{"compound": "ZrTiNbN3", "space_group": "Imm2", "system": "neutral Ti vacancy, 30-atom cell, from the pure elements", "method": "DFT-PBEsol", "defect formation energy [eV]": 2.86}
{"compound": "zabuyelite (Li2CO3)", "space_group": "C2/c", "system": "(001) surface, 5.6 Å film", "method": "DFT-r2SCAN", "electron affinity [eV]": 0.62}
{"compound": "monoclinic ZrTiHfSe4Te2", "space_group": "Cm, no. 8", "method": "PBE+D3(BJ)", "density of states within about 0.4 eV of the Fermi level [states/eV per atom]": 0.314, "energy of mixing from Hf2ZrSe4Te2 and Ti2ZrSe4Te2 in the C2/m structure [meV/atom]": 5.934}
{"compound": "monoclinic Sn2Pb2S2TeSe", "space_group": "Pm, no. 6", "method": "DFT-PBEsol", "volume [Å³/atom]": 27.0}
{"compound": "4H-ZnS", "method": "HSE06@PBE", "calculated smallest direct gap [eV]": 3.200, "experimental value": "band gap 3.85 eV (4H)"}
{"compound": "trigonal Zn3Mg3S5Se", "space_group": "P3m1, no. 156", "system": "Li_Zn (site 3 of 3), 1 in 9", "method": "DFT-PBEsol", "substitution energy [eV]": 0.41}
{"compound": "wurtzite GaP", "space_group": "P63mc, no. 186", "system": "neutral V_P, 36-atom cell", "method": "DFT-PBEsol", "calculated widest gap near the Fermi level [eV]": 0.628, "calculated gap between filled and empty levels [eV]": 0.000, "experimental value": "GaP (P63mc): band gap 2.19 eV (nanostructure, film, 10 K, photoluminescence excitation)"}
{"compound": "Sn3Ge5S4Se4", "space_group": "Pm", "system": "sheet, 1 layer", "method": "r2SCAN+rVV10", "remark": "doubtful", "electron affinity [eV]": 3.97}